DFT results

Q: What does r2SCAN give for W3ReB4 in Pmm2, orthorhombic?
A: The bulk modulus is 360 GPa.

Task: estimate the r²SCAN+rVV10 result for NaCuO2 in C2/m, monoclinic.
Answer: bulk modulus 78 GPa

Q: What does PBE give for CaNiN in P42/mmc, tetragonal?
A: The bulk modulus is 107 GPa.

Q: What does r2SCAN give for LiU3O8 in Amm2, orthorhombic?
A: The bulk modulus is 171 GPa.

Task: estimate the r2SCAN result for UBN in Cmcm (no spin).
Answer: bulk modulus 244 GPa

Q: What does r2SCAN give for Li3SbS4 in Pmn21, orthorhombic?
A: The bulk modulus is 31 GPa.

Q: What does r2SCAN give for EuAgSb in P63/mmc, hexagonal?
A: The bulk modulus is 49 GPa.
When EuAgSb (P63/mmc) is measured, the bulk modulus is 48.9 GPa (hexagonal, Ag site fully occupied, ceramic, ultrasonic sound velocities).

Q: What does r²SCAN+U give for wolframite-type FeNbO4?
A: The bulk modulus is 202 GPa.

Q: What does r2SCAN give for CoNi2ZnAl2 in P4/mmm, tetragonal?
A: The bulk modulus is 179 GPa.

Q: What does PBE give for Li2NH in Pnma, orthorhombic?
A: The bulk modulus is 38 GPa.

Task: estimate the r²SCAN+U result for orthorhombic NaMnO2.
Answer: bulk modulus 104 GPa

Task: estimate the r²SCAN+rVV10 result for SrB2O4 in C2/c, monoclinic.
Answer: bulk modulus 78 GPa

Q: What does r2SCAN give for IrPtCu2Zn4 in P4/mmm?
A: The bulk modulus is 172 GPa.

Task: estimate the r2SCAN result for BaAgSn in P63/mmc (no spin).
Answer: bulk modulus 39 GPa

Q: What does r²SCAN+rVV10 give for Sr2GeAs2 in P21/c, monoclinic?
A: The bulk modulus is 44 GPa.

Q: What does r²SCAN+rVV10 give for YBi2O4I in P4/mmm, tetragonal?
A: The bulk modulus is 77 GPa.

Task: estimate the r2SCAN result for PbSnAs2 in P3m1, trigonal.
Answer: bulk modulus 32 GPa

Q: What does PBE give for YTiGe in P4/nmm, tetragonal?
A: The bulk modulus is 87 GPa.

Task: estimate the r2SCAN result for TlUO3 in Pm-3m, cubic.
Answer: bulk modulus 148 GPa

Q: What does r2SCAN give for NaBrF6 in R-3, rhombohedral?
A: The bulk modulus is 13 GPa.

Q: What does r²SCAN+rVV10 give for TiV2O7 in P21/m?
A: The bulk modulus is 64 GPa.

Q: What does PBE give for BaOs2P2 in I4/mmm?
A: The bulk modulus is 96 GPa.

Q: What does r2SCAN give for Mn6Zn2N in I4/mmm, tetragonal?
A: The bulk modulus is 81 GPa.

Q: What does r2SCAN give for Li3AlF6 in R3, rhombohedral?
A: The bulk modulus is 69 GPa.